Computed values

Formula, Symmetry, Case, Functional, Remark, Phonon-limited basal-plane resistivity at room temperature [uOhm cm], Phonon-limited electrical resistivity ρ_c at room temperature [uOhm cm], Electron-phonon coupling parameter, Electronic mean free path at room temperature [nm], measured
tetragonal Ni2PdSn, P4/mmm, -, GGA-PBEsol, doubtful, 39.97, 34.70, 0.094, 12.96, -
hexagonal CHfSbTa, P63mc, -, r²SCAN, -, 15.58, 22.35, 0.183, 18.06, -
rhombohedral AuLa2Rh3, R-3m, on the lattice of La2Rh3Ni, r²SCAN, -, 36.86, 35.23, 0.480, 3.962, -
TaTi4C5, I4/m, -, r²SCAN, -, 13.81, 14.24, 0.344, 10.81, -
hexagonal Ir5Ni, P-6m2, on the lattice of NiCu5, r²SCAN, -, 5.478, 6.805, 0.375, 8.634, -
Mg3PtAl3Ge2, P-62m, -, r²SCAN, -, 15.76, 9.520, 0.218, 18.99, -
MgZrRuCu, P4mm, -, r²SCAN, -, 27.95, 22.93, 0.435, 5.324, -
hexagonal CdTi3, P63/mmc, -, r²SCAN, doubtful, 127.2, 111.2, 0.779, 1.161, -
HfTa2N, P4/nmm, -, r²SCAN, -, 29.95, 48.08, 0.629, 3.502, -
hexagonal RhRu3, P63/mmc, -, GGA-PBEsol, -, 9.104, 7.273, 0.432, 7.177, -
Ta4ZrVN6, P-6, on the lattice of Ta4NbVN6, r²SCAN, -, 24.43, 19.79, 0.268, 13.23, -
tetragonal AsCaCuN, P4/nmm, -, r²SCAN, -, 10.82, 195.7, 0.234, 13.31, -
B2 AlRu, Pm-3m, -3.6% uniaxial strain along [001], r²SCAN, -, 6.593, 6.194, 0.375, 9.361, "unstrained AlRu (Pm-3m): resistivity = 14.3 μΩ cm (polycrystal, 300 K, van der Pauw)"
tetragonal Au5ScSi, P4/mmm, -, r²SCAN, -, 18.40, 20.22, 0.579, 5.890, -
rhombohedral CHf2Mg, R3m, -, r²SCAN, -, 19.02, 59.81, 0.323, 6.793, -
trigonal BIn2NZr4, P-3m1, -, r²SCAN, -, 25.47, 87.13, 0.318, 6.516, -